Computed values

compound  space group  case  method  remark  result  experimental value
CaCdI4  P2/m  -  PET-OMat-S+D3(BJ) (machine-learned potential)  -  shear modulus (Hill average) 7.54 GPa; Young's modulus (Hill average) 19.34 GPa; Poisson's ratio (Hill average) 0.283  -
BaTiO2S  Pm, #6  -1.6% strain applied along the [010] axis  DFT-LDA  -  volume 17.1 Å³/atom  -
Cu2O  Pn-3m  -  GGA-PBEsol  -  shear modulus (Hill average) 5.72 GPa; Young's modulus (Hill average) 16.90 GPa; elastic constant C11 140.0 GPa; elastic constant C12 125.1 GPa; elastic constant C44 4.78 GPa  shear modulus = 10.3 GPa (Cu2O type, 293 K, Hill average from single-crystal elastic constants, ultrasonic pulse), Young's modulus = 30.1 GPa, C11 = 126.1 GPa (cuprite, 293 K), C12 = 105 GPa, C44 = 12.1 GPa (pulse-echo)
ordered Ti0.5Hf0.5O2  Cmmm, #65  ε_biax = +1.6% in the (001) plane, all other strains zero  GGA-PBEsol  -  mean distance to the nearest neighbour 2.006 Å; shortest distance from O to its first shell of neighbours 1.990 Å; longest distance from O to its first shell of neighbours 2.126 Å  -
GeS (germanium monosulfide)  -  atomically thin sheet, strained -0.5% along both in-plane axes  GGA-PBE  -  lowest optical phonon at the zone centre (negative if imaginary) 85.61 cm⁻¹  -
SiC7  P-43m  -  PBE+D3(BJ)  -  energy of formation 0.41 eV/atom  -
Li2PtGa  F-43m, #216  -  GGA-PBEsol  -  density of states within about 0.2 eV of the Fermi level 0.335 states/eV per atom; mean Fermi velocity 8.699 10⁵ m/s; Drude plasma energy (mean over directions) 7.433 eV; resistivity times mean free path, ρλ (mean over directions) 8.528 10⁻¹⁶ Ω m²  -
VWN2  Pmm2, #25  at 10 GPa  PET-MAD-S 1.6 (machine-learned potential)  -  volume 9.1 Å³/atom  -
t-hafnium oxide  -  -1.5% strain applied along the [001] axis  GW (G0W0@PBE)  -  calculated band gap 6.20 eV  unstrained HfO2 (phase not stated): band gap = 5.8 eV (approximate value)
Sn4PbGeS6  C2/m, #12  -  DFT-LDA  -  calculated band gap 0.00 eV  -
ordered LiCl0.8Br0.2  Immm, #71  ε_biax = +2.4% in the (010) plane  GGA-PBE  -  calculated band gap 5.56 eV  -
ordered KTa0.5Nb0.5O3  P4/mmm, #123  -  GGA-PBE  doubtful  mean electron mass 0.39 m_e  -
GaAl4PAs4  R3m  +2% biaxial strain in the (0001) plane  HSEsol  -  calculated band gap 1.71 eV  -
SiO2  P3121  at 5 GPa  PBEsol0  -  calculated band gap 8.41 eV  SiO2 (quartz, P3121) at ambient pressure: band gap = 9.0 eV (approximate)
CoZrNi2Si4  Pm  -  GGA-PBEsol  -  density of states within about 0.2 eV of the Fermi level 0.452 states/eV per atom  -
B4N3P  Cm, #8  ε_biax = +0.75% in the (001) plane  GGA-PBE  -  calculated band gap 1.72 eV  -
ordered CuGa0.5Al0.5O2  P-3m1, #164  -  GGA-PBE  -  bulk modulus 159 GPa  -
Ba3ZrSn2O9  P4/mmm, #123  -  rigid-ion Morse (force field)  without LO-TO splitting  top optical phonon 863 cm-1  -
AgNiCu2Al4  Pmmm, #47  -  PET-OMat-S (machine-learned potential)  -  volume 13.8 Å³/atom  -
RuIrGeSi  P4mm  -  GGA-PBEsol  -  lattice constant a 2.899 Å; lattice constant c 6.369 Å; density 12.22 g/cm³; mean distance to the nearest neighbour 2.537 Å; shortest distance from Ru to its first shell of neighbours 2.486 Å; longest distance from Ru to its first shell of neighbours 2.901 Å  -
ReNbTe4  P-6m2, #187  at 4 GPa  rev-vdW-DF2  -  lattice constant a 3.569 Å; lattice constant c 13.01 Å; density 9.138 g/cm³; mean distance to the nearest neighbour 2.731 Å; mean distance from the Re site to its 6 nearest neighbours 2.693 Å  -
SrTiO3  P4/mbm  -  GGA-PBEsol  -  volume 11.8 Å³/atom  SrTiO3 (Pm-3m): volume = 11.91 Å³/atom (diffraction)
TiSiO4 (titanium orthosilicate)  P-3m1, #164  -  GGA-PBE  -  calculated band gap 3.34 eV  -
Pb3GeSSe2Te  -  atomically thin sheet, +0.75% uniaxial strain along the shortest lattice vector  HSEsol  -  calculated smallest direct gap 1.526 eV  -